8H-SiC was studied in GFN1-xTB (tight binding), where its computed E_g (direct) equals 2.843 eV. Measurements on SiC (3C, F-43m) find a smallest direct gap of 6.0 eV (298 K).
Pd3IrGe4 (C2/m) was studied in PBEsol, where its average volume per atom equals 16.1 Å3/atom.
Within rVV10, Hf4NbVSe6Te6 (No. 1) is found to have an average volume per atom of 27.7 Å3/atom.
ordered Si0.5Ge0.5 (No. 187) (under biaxial strain of -1.5% in the (10-10) plane) was studied in PBEsol, where its computed E_g (direct) equals 0.435 eV.
Within HSE06+D3, Hf2Sn3S6Se4 (No. 156) (at 1 gigapascals) is found to have an electron effective mass of 0.51 m0.
Mn3Si (No. 223) was studied in PET-OMat-S (machine-learned potential), where its lowest optical-branch frequency at the BZ center (negative for an imaginary mode) equals 174.0 cm-1.
Within HISS, RuCo2Ni2Si10 (No. 160) ((0001) in-plane biaxial strain of -3.6%, no out-of-plane cell relaxation) is found to have a N(E) within ~0.4 eV of E_F of 0.176 states/eV per atom.
Within rev-vdW-DF2, Hf2PtS2Se4 (Cm) (-1% uniaxial strain along [001]) is found to have an electron effective mass of 1.35 m0.
A freestanding sheet of ordered As2S1.5Te1.5 (isotropic in-plane strain of +3%) was studied in HSE06@PBE, where its computed band gap equals 1.17 eV.
Within PBEsol, Y2Zr2S7 (Fd-3m) is found to have an average volume per atom of 22.8 Å3/atom.
Within r2SCAN, BeCdPb2As4 (No. 82) (uniaxial [110] strain of -1.2%) is found to have a lattice parameter a of 5.894 Å, a lattice parameter c of 12.15 Å, a mass density of 6.575 g/cm3, a ⟨d_NN⟩ of 2.433 Å, a minimum distance from Cd to its nearest neighbors of 2.629 Å and a maximum first-shell bond length around cadmium of 2.632 Å.
Within WC, CaPt2Au4 (No. 139) (uniaxial [110] strain of +2.4%) is found to have a N(E) within ~0.2 eV of E_F of 0.419 states/eV per atom.
Within rev-vdW-DF2, CaPS3 (R-3) (+1.5% uniaxial strain along [1-100]) is found to have an average volume per atom of 23.7 Å3/atom.
Cu2MnF6 (C2/m) was studied in r2SCAN, where its N(E) within ~0.2 eV of E_F equals 0.432 states/eV per atom, its electron spin polarization in an energy window around E_F equals 100 % and its maximum spin magnetic moment on a single atom equals 3.536 μB.
Within r2SCAN, Rh4Ni3PtGe4 (P-43m) is found to have an average volume per atom of 14.8 Å3/atom.
TaAu (No. 67) was studied in RPA@r2SCAN, where its formation energy from the elements equals -0.08 eV atom⁻¹.
Within r2SCAN, Cd4HgSTe4 (Cm) is found to have a formation energy from the elements of -0.51 eV atom⁻¹.
Within PET-OMAD-S (machine-learned potential), KNbO3 (Pm-3m) is found to have an average volume per atom of 12.7 Å3/atom. Experimentally, KNbO3 (P4mm) has a volume of 12.98 Å³/atom (diffraction).
Ti2Rh4Ni2B (No. 139) was studied in SCAN+rVV10, where its N(E) within ~0.2 eV of E_F equals 0.641 states/eV per atom.
WRhNi2 (I4/mmm) was studied in PET-OMat-S (machine-learned potential), where its formation energy from the elements equals -0.10 eV atom⁻¹.
TaFe4Hg (No. 216) was studied in SOGGA11, where its average volume per atom equals 13.9 Å3/atom.
monoclinic Pt3Si (under biaxial strain of -1.5% in the (001) plane) was studied in HSEsol, where its computed band gap equals 0.00 eV.
MoCo5Si4 (No. 123) (constrained to the MoRu5Si4 lattice) was studied in rev-vdW-DF2, where its magnetization M equals 0.37 μB/atom.
Cu3AuAg2Zn8 (No. 6) (at 2.5 gigapascals) was studied in r2SCAN (remark: doubtful: the cell's symmetry or starting geometry may have kept it from a lower structure), where its lattice parameter a equals 6.718 Å, its cell length b equals 4.237 Å, its lattice parameter c equals 7.430 Å, its mass density equals 9.465 g/cm3, its ⟨d_NN⟩ equals 2.489 Å and its minimum distance from Zn to its nearest neighbors equals 2.433 Å.